First-principles data

Crystal; Symmetry; Case; Theory; Remark; Calculated band gap [eV]; expt.
SrScP; -; (100) film, about 10 Å thick (on the ordered crystal's own axes), with Y for the outermost Sc; EV93; -; 0.00; -
Pt₄Ag; I4/m; (100) slab, 9.4 Å slab; hybrid DFT (HSE06); -; 0.00; -
AgSnMnTe₃; -; thin film exposing the (001) face, slab thickness of about 9 Å, surface indexed in the ordered cell; hybrid DFT (HSE06); -; 0.00; -
SrTe; P63/mmc; (10-10) surface, 11.9 Å film; sX-LDA; -; 2.19; bulk SrTe (Fm-3m): smallest direct gap = 3.6 eV (optical spectroscopy)
W₅Ag₃; Immm; (100) slab, 8.3 Å slab; DFT (PBEsol); -; 0.00; -
Mg₂BiPO₆; Cmcm; -; hybrid DFT (HSE06); -; 5.11; -
ordered Cd₀.₇₅Hg₀.₂₅Se₀.₂₅Te₀.₇₅; Cm; -; hybrid DFT (HSE06); -; 0.79; -
VFe₂Pd₄Pt₂; C2/m; -; DFT (r2SCAN); doubtful; 0.00; -
YAuBi2; P4/nmm; (101) surface, 8.3 Å film; hybrid DFT (HSE06); -; 0.00; -
Zn₂GaPN₄; I-4; -; DFT (PBEsol); -; 2.43; -
Cd2STe; Pmn21; -; r2SCAN+D3(BJ); -; 0.86; -
CoPdNi; C2/m; (100) surface, 21.3 Å film; r2SCAN+rVV10; -; 0.00; -